DFT results

In experiments on CsErZnSe3 (Cmcm), the optical gap is 2.56 eV (for the face normal to the 10.9 Å axis, at an unstated temperature, by optical absorption, on a single crystal). At the HSEsol level, CsErZnSe3 (Cmcm) (remark: 4f levels left out) shows a calculated least direct gap of 3.06 eV.
According to rVV10, cubic Ni2 O1 Ti4 (Fd3̄m, #227) has a spin moment of Ti of 0.12 μB and a spin moment of Ni of 0.11 μB.
According to revPBE, chalcopyrite ZnSnP2 (I-42d) has a volume of 24 Å³ per atom.
When InAs (F-43m) is measured, the band gap is 0.36 eV (sphalerite, at Γ). At the TASK level, zinc-blende indium(III) arsenide (structure from r2SCAN with the rVV10 vdW correction) shows a calculated band gap of 0.7 eV.
At the HSE06 level, monoclinic CDP (P2₁/m, #11) shows an isotropic shear modulus of 9.30 GPa, an isotropic Young's modulus of 24.4 GPa, an isotropic Poisson's ratio of 0.313, an elastic constant C11 of 81.3 GPa, an elastic constant C12 of 8.7 GPa and an elastic constant C13 of 10.0 GPa.
At the r2SCAN level, BeTe (F-43m) shows an elastic constant C33 of 101 GPa, an elastic constant C44 of 52.3 GPa and an elastic constant C66 of 52.3 GPa.
At the optB86b-vdW level, double hexagonal close-packed lanthanum metal shows an elastic constant C33 of 59.4 GPa, an elastic constant C44 of 15.6 GPa and an elastic constant C66 of 16.9 GPa.
In experiments on FeSi (P213), the C44 is 125.2 GPa (single crystal, 300 K). At the revPBE+D3 level, epsilon-iron monosilicide (P2₁3, #198) shows an elastic constant C33 of 455 GPa, an elastic constant C44 of 177 GPa and an elastic constant C66 of 177 GPa.
In the lab, ScFe2 (P63/mmc) shows a = 4.953, c = 8.093 Å (C14 MgZn2 type, polycrystal, X-ray diffraction). At the vdW-DF-cx level, hexagonal Laves phase ScFe₂ (P6₃/mmc, #194) shows a lattice constant a of 4.834 Å and a lattice constant c of 7.937 Å.
In the lab, PbF2 (Fm-3m) shows a formation enthalpy of -676.13 kJ/mol (beta). At the HSE06, corrected for spin-orbit coupling level, cubic lead difluoride shows a formation energy of -2.3 eV per atom.
At the MS2 level, NaBH4 (P42/nmc) shows an isotropic shear modulus of 11.3 GPa, an isotropic Young's modulus of 29.1 GPa and an isotropic Poisson's ratio of 0.280.
In experiments on Zr (P63/mmc), the volume is 23.28 Å³/atom (diffraction). At the revTPSS level, alpha-Zr (P63/mmc) shows a volume of 23 Å³ per atom.
Experiment gives K2CuIn3Se6 (C2/c) a volume of 28.88 Å³/atom (293 K, diffraction). At the rev-vdW-DF2 level, K2CuIn3Se6 (C2/c) shows a volume of 29 Å³ per atom.
Experiment gives ZrS3 (P21/m) a = 5.12, b = 3.62, c = 8.98 Å (powder X-ray diffraction, on the paper's own axes). At the vdW-DF2 level, monoclinic zirconium trisulphide (P2₁/m, #11) shows a lattice constant a of 5.320 Å, a lattice constant b of 3.737 Å, a lattice constant c of 9.333 Å and a cell angle β of 96.68 degrees.
At the r2SCAN level, blythite (Mn₅Si₃O₁₂) shows an isotropic shear modulus of 56.6 GPa, an isotropic Young's modulus of 151 GPa and an isotropic Poisson's ratio of 0.336.
Experiment gives CsPbBr3 (Pnma) a Young's modulus of 15.8 GPa. According to RPBE, orthorhombic cesium lead tribromide has an isotropic shear modulus of 6.30 GPa, an isotropic Young's modulus of 16.5 GPa, an isotropic Poisson's ratio of 0.308, an elastic constant C11 of 22.3 GPa, an elastic constant C12 of 8.3 GPa and an elastic constant C13 of 12.8 GPa.
In experiments on MnSiO3 (P21/c), the bulk modulus is 102 GPa (clinopyroxene P21/c). According to BEEF-vdW, Reuss's bound, as under hydrostatic pressure, manganese(II) metasilicate clinopyroxene has a bulk modulus of 60 GPa.
When ZnFe2O4 (Fd-3m) is measured, the formation enthalpy is -1179 kJ/mol (298 K). According to r²SCAN0, spinel ZFO has a formation energy of -2.0 eV per atom.
Measurements on AgSbO3 (Fd-3m) find a band gap of 2.3 eV (powder, spectroscopic ellipsometry). At the HSE06+D3 level, cubic silver metaantimonate (Fd3̄m, #227) shows a calculated band gap of 2.3 eV.
At the PBE+D3 level, orthorhombic titanium(III) oxybromide (Pmmn, #59) shows a spin moment of Ti of 0.00 μB.
At the r²SCAN+D4 level, beta-Bi₂Mo₂O₉ shows a lattice constant a of 11.850 Å, a lattice constant b of 10.831 Å, a lattice constant c of 16.798 Å and a cell angle β of 134.50 degrees.
At the r²SCAN+D4 level, NdScO3 (Pnma) shows an elastic constant C33 of 297 GPa, an elastic constant C44 of 91.1 GPa and an elastic constant C66 of 108 GPa.
As measured, VN (Fm-3m) has a formation enthalpy of -217.2 kJ/mol (298 K). At the optB88-vdW level, rock-salt VN (Fm-3m) shows a formation energy of -1.2 eV per atom.
As measured, ZnS (P63mc) has a bulk modulus of 76 GPa (single crystal). At the vdW-DF-cx level, wurtzite ZnS (P63mc) shows a bulk modulus of 76 GPa.
Experimentally, RhSb3 (Im-3) has a bulk modulus of 95 GPa (skutterudite). At the HSE06 level, RhSb3 (Im-3) shows a bulk modulus of 102 GPa.
At the vdW-DF-cx level, PrNi5 (P6/mmm) (remark: 4f moments left out) shows a magnetic moment of 0.2 μB per atom.
In the lab, SeCl4 (C2/c) shows a volume of 27.18 Å³/atom (diffraction). According to optB88-vdW, monoclinic selenium(IV) chloride (C2/c, #15) has a volume of 27 Å³ per atom.
In the lab, EuPO4 (P21/c) shows a volume of 11.57 Å³/atom (diffraction). At the RPBE level, EuPO4 (P21/c) shows a volume of 13 Å³ per atom.
Measurements on CoAl (Pm-3m) find a formation enthalpy of -26.4 kcal/mol (298 K). At the MACE-MPA-0 (a learned potential that was trained on PBE), at its own relaxed structure and not DFT's level, B2 cobalt monoaluminide (Pm3̄m, #221) shows a formation energy of -0.6 eV per atom.
As measured, ThS2 (Pnma) has a = 7.267, b = 4.273, c = 8.615 Å (diffraction, on the paper's own axes). At the revTPSS level, PbCl2-type thorium(IV) sulfide (Pnma, #62) shows a lattice constant a of 7.269 Å, a lattice constant b of 4.259 Å and a lattice constant c of 8.645 Å.
Experiment gives CoCO3 (R-3c) a bulk modulus of 125 GPa (calcite structure, powder, 300 K, high-pressure energy-dispersive XRD). At the AM05 level, rhombohedral cobalt(II) carbonate (R3̄c, #167) shows a bulk modulus of 131 GPa.
As measured, GeO2 (P3121) has a formation enthalpy of -550 kJ/mol (298 K, thermochemical tables). At the BEEF-vdW, with its ensemble's spread level, α-quartz GeO2 (P3121) shows a formation energy of -1.6 eV per atom.